Computed values

| compound | symmetry | case | method | result | expt. |
|---|---|---|---|---|---|
| orthorhombic Nb3Ir5 | Amm2, orthorhombic | - | MS-PBEl | formation enthalpy -0.56 eV/atom | - |
| tetragonal CaFe2Al3 | P4/mmm, tetragonal | - | rev-vdW-DF2 | density of states within about 0.2 eV of the Fermi energy 0.932 states/eV per atom; spin polarization around the Fermi energy -55.86 %; largest on-site spin moment 0.543 μB | - |
| tetragonal AgCu2PSe4 | I-42m, tetragonal | - | r2SCAN meta-GGA | atomic volume 21.8 A^3/atom | - |
| tetragonal Tl2HgSiSe4 | I-42m, tetragonal | - | SevenNet-0 (machine-learned potential) | atomic volume 28.8 A^3/atom | - |
| orthorhombic ZnSb2 | Immm, orthorhombic | - | PET-MAD-S 1.6 (machine-learned potential) | atomic volume 24.5 A^3/atom | - |
| monoclinic TaWV2C4 | P2/m, monoclinic | - | r2SCAN meta-GGA | atomic volume 9.9 A^3/atom | - |
| trigonal Cd2MgSTe2 | P3m1, trigonal | - | DFT (PBEsol) | atomic volume 30.5 A^3/atom | - |
| tetragonal Rb2ZnGeS4 | I-42m, tetragonal | - | r2SCAN meta-GGA | atomic volume 25.3 A^3/atom | - |
| tetragonal ordered Cd0.4Zn0.6Te | I-4m2, tetragonal | +3.6% [100]/[001] shear strain | HSE06 hybrid DFT | average nearest-neighbor distance 2.695 Å; minimum distance from Zn to its nearest neighbors 2.660 Å; longest Zn bond length in the first coordination shell 2.696 Å | - |
| HgTe | F-43m | - | DFT (PBEsol) | a 6.510 Å; mass density 7.901 g/cm3; average nearest-neighbor distance 2.819 Å; minimum distance from Hg to its nearest neighbors 2.819 Å; longest Hg bond length in the first coordination shell 2.819 Å | a = 6.42 Å (zincblende, 300 K), density = 8.07 g/cm³ (coloradoite, natural mineral) |
| trigonal In2AlP2As | P3m1, trigonal | - | DFT (PBEsol) | atomic volume 24.5 A^3/atom | - |
| tetragonal TiAlC2 | P4/mmm, tetragonal | - | DFT (PBEsol) | formation enthalpy -0.10 eV/atom | - |
| A15 Ti3Pt | - | +3% [001]/[110] shear strain | r2SCAN meta-GGA | calculated energy band gap 0.00 eV | unstrained Ti3Pt (A15, Pm-3n): band gap = 0 eV (a metal, no gap) |
| Ag2GeS2Te | Cmc21 | +3% shear strain between [010] and [001] | DFT (PBEsol) | lowest zone-center optical phonon frequency (negative if imaginary) 22.56 cm⁻¹ | - |
| monoclinic Ca2YAgSe4 | P2/m, monoclinic | - | rev-vdW-DF2 | formation enthalpy -1.63 eV/atom | - |
| tetragonal Rb2TaSBr5 | I4mm, tetragonal | keeping the Cs2TaSBr5 lattice | vdW-DF3-opt1 | calculated smallest direct gap 1.734 eV | - |
| zinc blende beryllium monoxide | - | pressurized to 4 GPa | WC | atomic volume 6.7 A^3/atom | BeO (P63mc) at ambient pressure: volume = 6.90 Å³/atom (diffraction) |
| hexagonal Cr3SnGe2 | P6/mmm, hexagonal | - | HSE12s | density of states within about 0.2 eV of the Fermi energy 0.419 states/eV per atom | - |
| rhombohedral BaLaTe2 | R-3m, rhombohedral | (0001)-plane biaxial strain: +2% | SOGGA | atomic volume 36.5 A^3/atom | - |
| Cs3KTe2 | P-4m2 | - | vdW-DF | formation enthalpy -1.23 eV/atom | - |
| triclinic Ge4RuP4 | P1, triclinic | - | HSE12s | calculated energy band gap 2.07 eV | - |
| Y2AsO2 | I4/mmm | - | DFT-LDA | density of states within about 0.4 eV of the Fermi energy 0.190 states/eV per atom | - |
| rhombohedral InGa3As2Sb2 | R3m, rhombohedral | - | optB88-vdW | atomic volume 28.2 A^3/atom | - |
| monoclinic Ag2In2GeO6 | C2/m, monoclinic | - | HSE06 hybrid DFT | average bond length from In to its 6 closest atoms 2.176 Å | - |